Calculated properties

* S5 Se5 Sn2 Ti3 (space group P3m1, no. 156), using the Hf3Sn2S5Se5 cell parameters: r2SCAN+rVV10 calculated band gap 0.21 eV
* wurtzite GaN (space group P63mc): revPBE0 calculated band gap 3.94 eV; vs expt.: band gap 3.39 eV (300 K)
* C1 Mg1 Y3 (space group Pm-3m, no. 221): r2SCAN-L enthalpy of formation -0.32 eV atom⁻¹
* 2H-Ag, under biaxial strain of -2% in the (11-20) plane: EAM (force field) total energy per atom referenced to zero strain 6.487 meV per atom, half-trace of the in-plane stress tensor (compression negative) -2.933 GPa
* tetragonal SrTiO3 (space group I4/mcm), +1.2% shear strain between [110] and [001]: r2SCAN meta-GGA (remark: without LO-TO splitting) ω_max(Γ) 834 cm-1; vs expt.: unstrained SrTiO3 (cubic perovskite, Pm-3m): highest zone-centre phonon 546 cm⁻¹ (earlier experimental reports)
* Ag1 Sb1 Se2 (space group Pnma, no. 62): HSE06 hybrid DFT calculated band gap 1.53 eV; vs expt.: Ag1 Sb1 Se2 (Fm-3m): band gap 0.58 eV (298 K)
* CsScSeTe (space group R3m): rSCAN calculated band gap 1.30 eV
* ε-Fe3N: HSE06 hybrid DFT density of states N(E) averaged over approximately E_F ± 0.2 eV 0.293 states/eV per atom, spin polarization ratio near the Fermi energy -43.01 %, maximum site-projected spin moment 3.271 μB; vs expt.: ordered moment 2.2 μB (powder, for Fe, 4.2 K, time-of-flight neutron diffraction)